As measured, bulk Ti (P63/mmc) has a band gap of 0 eV (a metal, no gap). With GGA-PBE, we obtain for the (110) facet of titanium (#225) (22.9 Å thick film) a calculated Eg of 0.00 eV.
Calculations on VMoN₂ (#187) with optB88-vdW yield a calculated Eg of 0.00 eV.
Calculations on the (11-20) surface of B2NP (R3m) (8.7 Å film) with HSE06@PBE yield a calculated Eg of 1.11 eV.
Calculations on Ga₂AlP₂As (#156) with r²SCAN yield a calculated Eg of 1.63 eV.
As measured, CaI2 (P-3m1) has a band gap of 6.0 eV. Calculations on CaI2 (Pnnm) with GLLB-SC yield a calculated Eg of 6.21 eV.
In experiments on In2O3 (R-3c), the optical gap is 3.7 eV (corundum (α)). Calculations on corundum-type In2O3 (R-3c) with HSE06@PBE yield a calculated Eg of 2.68 eV.
Calculations on ClF3 (Cmc21) with rev-vdW-DF2 yield a calculated Eg of 2.64 eV.
Calculations on In2Ga2As3Sb (Pm) with LDA yield a calculated Eg of 0.00 eV.
With rev-vdW-DF2, we obtain for a sheet of PbSnO2 (Pmma) (1 layer) a calculated Eg of 2.41 eV.
Experimentally, GeSe (Pnma) has a band gap of 1.26 eV (nanostructure, 4 layers, diffuse reflectance). Calculations on a 2D sheet of orthorhombic germanium monoselenide (3 ML) with HSE06@PBE yield a calculated Eg of 1.40 eV.
Calculations on the (010) facet of β-sodium metaaluminate (7.1 Å thick film) with SCAN yield a calculated Eg of 3.47 eV.
Calculations on the (10-10) facet of magnesium sulphide (#186) (7.0 Å thick film) with GGA-PBE yield a calculated Eg of 2.78 eV.
Measurements on bulk PbSe (cubic, Fm-3m) find a band gap of 0.28 eV. With WC, we obtain for a 2D sheet of lead(II) selenide (#63) (2 ML) a calculated Eg of 1.02 eV.
With r²SCAN, we obtain for ordered Ta₀.₅Nb₀.₅HfSi₂ (#47) a calculated Eg of 0.00 eV.
Calculations on a sheet of HfSSe (P21/m) (2 layers) with HSEsol yield a calculated Eg of 1.30 eV.
In experiments on CdO (Fm-3m), the optical gap is 2.3 eV (undoped). With GGA-PBEsol, we obtain for the (11-20) facet of wurtzite cadmium(II) oxide (7.3 Å thick film) a calculated Eg of 0.69 eV.
Calculations on the (110) surface of FePtGa2 (P4/mmm) (10.5 Å film) with GGA-PBEsol (remark: doubtful) yield a calculated Eg of 0.00 eV.
Experiment gives MgBr2 (P-3m1) a band gap of 8.2 eV. Calculations on magnesium bromide (#12) with PBE+D3(BJ) yield a calculated Eg of 4.38 eV.
With r²SCAN, we obtain for Nb₄Ta₂C₃ (#12) a calculated Eg of 0.00 eV.
Calculations on the (100) facet of TaIrSi₂ (#31) (8.3 Å thick film) with GGA-PBE yield a calculated Eg of 0.00 eV.
With GGA-PBE, we obtain for the (110) surface of MgPb (P4/mmm) (7.8 Å film) a calculated Eg of 0.00 eV.
When AlP (F-43m) is measured, the band gap is 2.45 eV (300 K, indirect). With WC, we obtain for zinc blende aluminium phosphide (#216) a calculated Eg of 1.42 eV.
With PBE0@PBE, we obtain for MgZn2S3 (Cc) a calculated Eg of 4.62 eV.
With LDA, we obtain for a 2D sheet of zirconium nitride bromide (#166) (2 ML) a calculated Eg of 1.50 eV.
With r²SCAN, we obtain for KAgSb₂S₄ (#5) a calculated Eg of 1.18 eV.
With GLLB-SC, we obtain for the (001) surface of AlTaO4 (P2/c) (9.8 Å film) a calculated Eg of 5.46 eV.
Calculations on a sheet of Ge3Sb6Se2STe9 with HSE yield a calculated Eg of 0.44 eV.
Calculations on the (100) facet of PbSi₂C₃ (#44) (6.5 Å thick film) with PBE+D3 yield a calculated Eg of 0.31 eV.
With HSE03, we obtain for the (11-20) facet of ordered Cd₀.₅Zn₀.₅S (#160) (4.0 Å thick film) a calculated Eg of 3.21 eV.
With SCAN, we obtain for K₂PtSi₂ (#164) a calculated Eg of 0.00 eV.
In the lab, bulk HfS2 (P-3m1) shows a band gap of 1.9 eV. With HSE, we obtain for a 2D sheet of hafnium disulphide (#194) (4 ML) a calculated Eg of 1.01 eV.
With PBE0@PBE, we obtain for HfSi₃O₈ (#71) a calculated Eg of 6.45 eV.